| formula | space group | theory | mean atomic volume [A^3/atom] | experimental value |
|---|---|---|---|---|
| rhombohedral polonium | R-3m, #166 | SG4 | 35.1 | volume = 36.61 Å³/atom (diffraction) |
| monoclinic La3PSe2 | C2/m, #12 | r2SCAN | 28.3 | - |
| orthorhombic BeHgZnS3 | Imm2, #44 | HSE06 | 19.6 | - |
| monoclinic SnGe2ZnO4 | Pm, #6 | rVV10 | 17.1 | - |
| tetragonal MgCdPbHgSe4 | I-4, #82 | LDA | 29.7 | - |
| orthorhombic Ti6Mo2Al3Co | Cmmm, #65 | PBEsol | 15.1 | - |
| monoclinic YPTe | P21/m, #11 | PET-MAD-S 1.6 (machine-learned potential) | 24.5 | - |
| BaPbHfZrO6 | F-43m | r2SCAN | 14.5 | - |
| CoPd3 | P4/mmm | SevenNet-l3i5 (machine-learned potential) | 14.3 | - |
| Ta3In | P4/mmm | SG4 | 18.4 | - |
| tetragonal MgZr4Cu | P4/mmm, #123 | r2SCAN | 21.3 | - |
| Sc3PdO | I4/mcm | SevenNet-l3i5 (machine-learned potential) | 16.7 | - |